HfMoSeTe3 [P-6m2] / DFT-HSE06 / density of states within about 0.4 eV of the Fermi energy 0.205 states/eV per atom
NiPt [P2/m], +1% uniaxial strain along [001] / DFT-r2SCAN / density of states within about 0.4 eV of the Fermi energy 0.959 states/eV per atom / spin polarization ratio near the Fermi energy -52.66 % / largest atomic spin magnetic moment 0.926 Bohr magnetons; vs observed: unstrained Ni0.5Pt0.5 (alloy, Fm-3m): ordered moment 0.28 μB (for Ni, magnetic diffuse neutron scattering)
Cr3Cu2NbS8 [R-3m] / r²SCAN+rVV10 / density of states within about 0.4 eV of the Fermi energy 0.207 states/eV per atom / spin polarization ratio near the Fermi energy 20.10 % / largest atomic spin magnetic moment 2.846 Bohr magnetons
RuCo2Ni2Si10 [R3m] / DFT-HSE06 / density of states within about 0.4 eV of the Fermi energy 0.211 states/eV per atom
C18H10F2N2O4 [P-1] / HSE06+D3(BJ) / density of states within about 0.4 eV of the Fermi energy 0.078 states/eV per atom
Fe13Ge3 [Pm-3m], -1.5% uniaxial strain along [110] / DFT-HSE06 / density of states within about 0.4 eV of the Fermi energy 0.339 states/eV per atom / spin polarization ratio near the Fermi energy -31.16 % / largest atomic spin magnetic moment 3.087 Bohr magnetons
MoNbS8Ti2 [Pmm2], [100] axis strained uniaxially by -1% / optB88-vdW / density of states within about 0.4 eV of the Fermi energy 0.488 states/eV per atom
Al3BaCu6Eu2 [C2/m], ε_biax = +1.2% in the (010) plane / HSE12s / density of states within about 0.4 eV of the Fermi energy 0.431 states/eV per atom / spin polarization ratio near the Fermi energy -5.50 % / largest atomic spin magnetic moment 7.010 Bohr magnetons
Ni5Cu4Ge2Sb [P3m1] / DFT-r2SCAN / density of states within about 0.4 eV of the Fermi energy 0.469 states/eV per atom
B3N2Zr6 [C2/m], constrained to the Zr6C3N2 lattice / DFT-r2SCAN / density of states within about 0.4 eV of the Fermi energy 0.375 states/eV per atom
Ti2CrIr2CuGa2 [P-4m2], P-4m2 order with 67% unlike pairs / DFT-r2SCAN / density of states within about 0.4 eV of the Fermi energy 0.433 states/eV per atom / E − E(P-4m2 order, 100% unlike pairs) 105.4 meV atom⁻¹
NbSeTe3W [P3m1], shear strain of +1.5% between the [1-100] and [11-20] directions / r²SCAN+rVV10 / density of states within about 0.4 eV of the Fermi energy 0.459 states/eV per atom / energy relative to the unstrained structure 0.698 meV atom⁻¹ / shear stress σ_s 0.570 GPa